Computed values

We ran GLLB-SC on wurtzite ZnS (space group P63mc) and found that its hole conductivity effective mass (directional harmonic mean) is 0.456 mₑ. As measured, it has a hole mass of 1.4 m_e (along c, top).
We ran GGA-PBEsol on CsCl-type AlRu and found that its electrical resistivity at 300 K is 6.7 uOhm cm. Measurements on it find a resistivity of 14.3 μΩ cm (polycrystal, 300 K, van der Pauw).
When body-centered cubic Nb is calculated with GGA-PBEsol, the B_0 is 184 GPa. In experiments on it, the bulk modulus is 170 GPa (polycrystal, 293 K).
When hcp Tc (space group P63/mmc) is calculated with GGA-PBEsol, the ρ is 11.61 g cm⁻³, the average nearest-neighbor distance ⟨d_NN⟩ is 2.688 Å, the lattice constant a is 2.724 Å, the c lattice constant is 4.359 Å and the average Tc-site bond length (12 nearest neighbors) is 2.706 Å. As measured, Tc (P63/mmc) has a density of 11.5 g/cm³ (hex) and a = 2.74, c = 4.399 Å (hcp, 293 K).